CoPdNi2Si8 in Cm (+0.8% biaxial strain parallel to (010)) was studied in r²SCAN, where its cell parameter a equals 12.88 Å, its cell length b equals 3.801 Å, its lattice constant c equals 6.751 Å, its mass density equals 5.166 g cm⁻³, its mean nearest-neighbour distance equals 2.327 Å and its smallest first-neighbour distance of silicon equals 2.303 Å. Within PBEsol, LiZn in Pm-3m is found to have a ΔE_f of -0.1 eV per atom. Within PBEsol, B1 GeC is found to have a N(E) within ~0.2 eV of E_F of 0.421 states/eV per atom, a ⟨v_F⟩ of 7.005 10⁵ m/s, a shear modulus (VRH average) of 111.3 GPa, a Hill-averaged Young's modulus of 278.2 GPa, a C11 of 297.5 GPa and a C12 of 129.7 GPa. Within PBE, La2O3 in P6/mmm (P-62m starting geometry) is found to have an ε_s of 23. In experiments on La2O3 (P-3m1), the static permittivity is 30 (approximate value). Within PET-OMat-S (machine-learned potential), AuCo4Al5 in Cm is found to have a lowest zone-center optical phonon frequency (negative if imaginary) of 91.99 cm^-1. Li2CuW2O8 in P-1 (-3% [100] uniaxial strain) was studied in PBE, where its cell parameter a equals 4.939 Å, its cell length b equals 5.508 Å, its lattice constant c equals 6.007 Å, its mass density equals 6.645 g cm⁻³, its mean nearest-neighbour distance equals 1.888 Å and its smallest first-neighbour distance of lithium equals 2.007 Å. Measurements on Li2CuW2O8 (P-1) find a = 4.962, b = 5.492, c = 5.884 Å (powder XRD, on the paper's own axes). Within HSE06@PBE, LaLuO3 in P3m1 (-1.6% biaxial strain parallel to (0001)) is found to have a theoretical E_gap of 6.1 eV. In experiments on LaLuO3 (Pnma), the optical gap is 5.6 eV (at an unstated temperature, on a single crystal). Within PBE, ordered Hf0.5Zr0.5GeO4 in I-4 is found to have a ΔE_f of -2.5 eV per atom. PbSiC2 in Pmm2 was studied in PBEsol, where its ΔE_f equals 0.8 eV per atom. Ti2IrRuSi4 in Pm was studied in PET-OMat-S (machine-learned potential), where its bulk modulus K equals 171 GPa. Within LDA, GeZrO3 in Amm2 (remark: without LO-TO splitting) is found to have a highest phonon wavenumber at q = 0 (without LO–TO splitting) of 649 cm^-1. HfWCSi in R3m (-3% biaxial strain parallel to (0001)) was studied in PBEsol, where its N(E) within ~0.2 eV of E_F equals 0.613 states/eV per atom, its ⟨v_F⟩ equals 4.156 10⁵ m/s, its elastic strain energy equals 18.10 meV per atom and its average in-plane stress (σ_xx + σ_yy)/2 (tensile > 0) equals -6.757 GPa. Pt2SSe3 in Cm (-1.6% biaxial strain in the (100) plane) was studied in LDA, where its volume equals 19 Å^3/atom. CrTe2 in Pa-3 was studied in LDA, where its magnetic moment equals 0.8 μB per atom. In experiments on CrTe2 (P-3m1), the saturation moment per atom is 0.7 μB (magnetisation). Within PBE+SOC, rock-salt NaBr in Fm-3m is found to have a volume of 28 Å^3/atom. Measurements on NaBr (Fm-3m) find a volume of 26.64 Å³/atom (diffraction). Within r²SCAN, Ti7Nb2 in P-6m2 (remark: doubtful: it includes the strain energy of another functional's geometry) is found to have a ΔE_f of 0.0 eV per atom. Within PBE, LaAg2 in P6/mmm is found to have a ΔE_f of -0.3 eV per atom. Within PBEsol, ScGaAl2N4 in Pm (+2.25% uniaxial strain along [010]) is found to have an elastic strain energy of 4.222 meV per atom and a stress along the uniaxial loading direction (positive for tension) of 5.203 GPa. ordered Cd0.75Zn0.25S0.25Se0.75 in Cm (+1% biaxial strain parallel to (001)) was studied in Stillinger-Weber (force field), where its elastic strain energy equals 1.820 meV per atom and its average in-plane stress (σ_xx + σ_yy)/2 (tensile > 0) equals 1.135 GPa. spinel ZnNi2O4 was studied in PBEsol, where its N(E) within ~0.4 eV of E_F equals 0.536 states/eV per atom, its spin polarisation near the Fermi level equals 81.38 %, its largest local magnetic moment (spin contribution) equals 0.748 μ_B and its ΔE (vs. I41/a phase) equals -0.010 meV per atom. Within PBEsol, TiPbCSn in P3m1 (at 2 GPa) is found to have a N(E) within ~0.2 eV of E_F of 0.751 states/eV per atom, a spin polarisation near the Fermi level of -1.73 % and a largest local magnetic moment (spin contribution) of 0.636 μ_B. PbSrTi2O6 in Fm-3m was studied in PBEsol, where its volume equals 12 Å^3/atom. Within rev-vdW-DF2, BAs in P-6m2 is found to have a lowest zone-center optical phonon frequency (negative if imaginary) of 28.46 cm^-1. Within LDA, double perovskite Rb2AgSbCl6 ((111) plane strained biaxially by +2.4%, remaining dimensions unchanged) is found to have a m_h* (harmonic average over directions) of 0.343 m₀, an elastic strain energy of 6.854 meV per atom and an average in-plane stress (σ_xx + σ_yy)/2 (tensile > 0) of 1.702 GPa.